Within AM05, CaNi2GaSi [I4mm] is found to have an enthalpy of formation of -0.55 eV/atom.
Sn₂SrCs₂Se₄ [C2/m] was studied in DFT-PBEsol, where its VRH shear modulus G equals 10.48 GPa, its Young's modulus (Voigt–Reuss–Hill average) equals 27.12 GPa, its VRH Poisson's ratio equals 0.293, its longitudinal wave velocity of the polycrystalline aggregate equals 2.695 km/s, its speed of sound (shear waves, polycrystal) equals 1.457 km/s and its Debye temperature from elastic wave velocities equals 149.6 K.
InScN₂ [Pmmn] was studied in OFR2, where its orientationally averaged effective hole mass (harmonic average) equals 0.587 m₀.
When AlIn3P4 (alloy, P63mc) is measured, the band gap is 2.05 eV (nanostructure, 300 K, cathodoluminescence). Within optB88-vdW, AlIn₃P₄ [R3m] is found to have a calculated direct gap E_g,dir of 0.717 eV.
KTaF6 [R-3m] was studied in DFT-HSE06, where its calculated direct gap E_g,dir equals 8.352 eV and its orientationally averaged effective hole mass (harmonic average) equals 3.603 m₀.
Within DFT-r2SCAN, Al₃Ga₂P₃As₂ [R3m] (+0.5% biaxial strain in the (0001) plane) is found to have a relative change in the (0001) interplanar spacing of -0.232 %.
Within DD-PBE0, spinel cadmium aluminum oxide (+4.5% shear strain between [110] and [001]) is found to have a calculated electronic band gap of 5.40 eV.
Within DFT-PBEsol, cristobalite-type aluminium orthophosphate [I4̄] (+1.5% uniaxial strain along [100]) is found to have a strain energy per atom of 0.144 meV atom⁻¹ and a uniaxial stress (tension positive) of 0.692 GPa.
PtFeCaSi₂ [I4̄m2] was studied in DFT-PBEsol, where its minimum optical phonon frequency ω_min at the Γ point (imaginary modes negative) equals 165.5 cm^-1.
Y3ZnGa3Ge2 [P-62m] was studied in DFT-HSE06 (remark: doubtful: it includes the strain energy of another functional's geometry), where its enthalpy of formation equals -0.70 eV/atom.
Mg2TaIn [P4/mmm] was studied in DFT-PBEsol, where its ρ(300 K) equals 11.6 micro-ohm cm.
Within G0W0+BSE, C2H3AgClN [P21/m] (at 6 GPa) is found to have a binding energy E_b of the lowest-energy direct exciton of 0.776 eV, an excitation energy of the lowest-lying bright excitonic state of 4.098 eV and a refractive index at λ = 589 nm from the Bethe–Salpeter equation of 2.066.
LaHF₂ [R3m] was studied in PET-MAD-S 1.6+D3(BJ) (machine-learned potential) (remark: doubtful: it relaxed to a cell whose proportions differ from the given one's by over 8%), where its enthalpy of formation equals -3.15 eV/atom.
RhAsSe [P2₁3] (-1.5% biaxial strain in the (111) plane) was studied in PET-OMAD-S (machine-learned potential), where its mean atomic volume equals 17.0 Å³/atom.
NiHfSrAs₂ [I4̄m2] was studied in DFT-HSE06, where its calculated direct gap E_g,dir equals 0.725 eV and its orientationally averaged effective hole mass (harmonic average) equals 0.436 m₀.
Within vdW-DF, LaAg5 [F-43m] is found to have a mean atomic volume of 22.3 Å³/atom.
Within DFT-r2SCAN, Al₅Nb₃ [Fmm2] is found to have a density of electronic states g(E) within roughly 0.2 eV on either side of the Fermi level of 0.627 states/eV per atom.
Si₄GeC₃ [P4̄3m] (+0.8% biaxial strain in the (001) plane) was studied in DFT-PBEsol, where its mean atomic volume equals 12.7 Å³/atom.
Within vdW-DF2, Ge₃H₁₂GaN [R3m] is found to have a mean atomic volume of 13.8 Å³/atom.
InScYN₃ [P3m1] (-2.25% biaxial strain in the (10-10) plane, other dimensions held) was studied in DD-RSH-CAM, where its calculated electronic band gap equals 2.29 eV.
Within DFT-r2SCAN, CdSc₂Mg [P4/mmm] is found to have a theoretical density of 4.213 g/cc, a ⟨d_NN⟩ of 3.075 Å, a lattice parameter a of 4.915 Å, a lattice constant c of 3.698 Å and an avg. NN distance at the Cd site (12 neighbors) of 3.209 Å.
Within rVV10, tungsten(III) fluoride [C2/m] (+2.4% biaxial strain in the (001) plane) (remark: without LO-TO splitting) is found to have a maximum zone-center phonon frequency (no LO-TO splitting) of 551 cm^-1.
Within DFT-PBEsol, Ga₃InBa [I4̄m2] (remark: without LO-TO splitting) is found to have a maximum zone-center phonon frequency (no LO-TO splitting) of 208 cm^-1.
Within HISS, CuSrLiCl₅F [P1] (remark: doubtful) is found to have an orientationally averaged effective hole mass (harmonic average) of 1.401 m₀.